{"formula": "NiRh₂Si₂Y", "sg": "Imma", "xc": "DFT-r2SCAN", "mean Bader basin volume (Y) [Å³]": 14.7, "mean Bader basin volume (Ni) [Å³]": 13.4, "mean Bader basin volume (Rh) [Å³]": 18.8, "mean Bader basin volume (Si) [Å³]": 12.2}
{"formula": "Sr2InRhO5", "sg": "Cmc21", "xc": "DFT-r2SCAN", "elastic constant (C44) [GPa]": 49.4, "elastic constant (C55) [GPa]": 17.2, "elastic constant (C66) [GPa]": 47.0}
{"formula": "CuPt₃Si₄Zr₂", "sg": "P4̄m2", "xc": "DFT-r2SCAN", "remark": "metallic, and in good metals electrons carry most of the heat", "bulk over shear modulus": 2.35, "longitudinal sound speed [km/s]": 5.41, "transverse sound speed [km/s]": 2.82, "mean sound speed [km/s]": 3.15, "Debye temperature [K]": 375, "minimum lattice thermal conductivity [W/(m K)]": 0.98}
{"formula": "EuS₃Zr", "sg": "Pnma", "xc": "DFT-HSE06", "computed least direct gap [eV]": 0.95, "observed": "optical gap 1.09 eV (at an unstated temperature, by ultraviolet-visible-near-infrared spectroscopy)"}
{"formula": "C₂₆H₃₂N₂", "sg": "P1̄", "xc": "r2SCAN+rVV10", "mean Bader charge (C) [e]": 0.08, "mean Bader charge (H) [e]": 0.01, "mean Bader charge (N) [e]": -1.18}
{"formula": "GeS₃Si₂Y₆", "sg": "C2/m", "xc": "DFT-r2SCAN", "bulk modulus [GPa]": 75}
{"formula": "Cu₂Hf", "sg": "P6/mmm", "xc": "DFT-r2SCAN", "states at the Fermi level [per eV per atom]": 0.41}
{"formula": "Ba3Mg7Ge4", "sg": "C2/m", "xc": "DFT-r2SCAN", "plasma frequency [eV]": 1.91, "rms Fermi velocity [×10⁵ m/s]": 3.32, "resistivity times mean free path [×10⁻¹⁶ Ω m²]": 49.1, "lowest plasma frequency [eV]": 1.40, "highest plasma frequency [eV]": 2.31, "resistivity times mean free path along best axis [×10⁻¹⁶ Ω m²]": 36.3}